1. FeTe2Tl (space group #14): r2SCAN+rVV10 largest site-resolved magnetic moment 3.32 μB, saturation magnetization 0.00 T, energy gain of the FM state over the most stable alternative spin configuration -290 meV per magnetic atom
2. TiCo2H6 (space group Immm): DFT (r2SCAN) largest site-resolved magnetic moment 1.36 μB, saturation magnetization 0.00 T, absolute spin polarisation at the Fermi level 0.00 %, energy gain of the FM state over the most stable alternative spin configuration -69 meV per magnetic atom
3. AlC28Li2S8V3 (space group #148): DFT (r2SCAN) (remark: the magnetic order is undecided) largest site-resolved magnetic moment 1.24 μB, saturation magnetization 0.09 T, absolute spin polarisation at the Fermi level 76 %, energy gain of the FM state over the most stable alternative spin configuration 0.0 meV per magnetic atom
4. Ba2CoO4Zn (space group #51): r2SCAN+U largest site-resolved magnetic moment 2.41 μB, saturation magnetization 0.00 T, energy gain of the FM state over the most stable alternative spin configuration -73.4 meV per magnetic atom
5. In2MoO5 (space group #1): r2SCAN+U largest site-resolved magnetic moment 1.69 μB, saturation magnetization 0.23 T
6. CSc2 (space group #164): DFT (r2SCAN) largest site-resolved magnetic moment 0.10 μB, saturation magnetization 0.00 T, absolute spin polarisation at the Fermi level 0.00 %, energy gain of the FM state over the most stable alternative spin configuration -26 meV per magnetic atom
7. Li2NiO12P4 (space group #2): hybrid DFT (HSE06) (remark: the magnetic order is undecided) largest site-resolved magnetic moment 1.76 μB, saturation magnetization 0.09 T, energy gain of the FM state over the most stable alternative spin configuration 0.0 meV per magnetic atom
8. HfMnSc2Se6 (space group #193): r2SCAN+rVV10 (remark: the magnetic order is undecided) largest site-resolved magnetic moment 4.16 μB, saturation magnetization 0.23 T, absolute spin polarisation at the Fermi level 34 %, energy gain of the FM state over the most stable alternative spin configuration 1 meV per magnetic atom
9. AuMnNbSiSn (space group #36): DFT (r2SCAN) (remark: the magnetic order is undecided) largest site-resolved magnetic moment 3.88 μB, saturation magnetization 0.49 T, absolute spin polarisation at the Fermi level 40 %, energy gain of the FM state over the most stable alternative spin configuration 1 meV per magnetic atom
10. Sr3O2 (space group P4/nmm): DFT (r2SCAN) (remark: the magnetic order is undecided) largest site-resolved magnetic moment 0.10 μB, saturation magnetization 0.01 T, absolute spin polarisation at the Fermi level 37 %
11. N3Nb2V (space group #189): DFT (r2SCAN) largest site-resolved magnetic moment 0.39 μB, saturation magnetization 0.00 T, absolute spin polarisation at the Fermi level 0.00 %, energy gain of the FM state over the most stable alternative spin configuration -7.7 meV per magnetic atom
12. CNiO3 (space group #167): r2SCAN+U largest site-resolved magnetic moment 1.72 μB, saturation magnetization 0.00 T, energy gain of the FM state over the most stable alternative spin configuration -4 meV per magnetic atom; vs measured: ordered moment 1.9 μB (for Ni, at 4.5 K, by neutron diffraction, on a powder)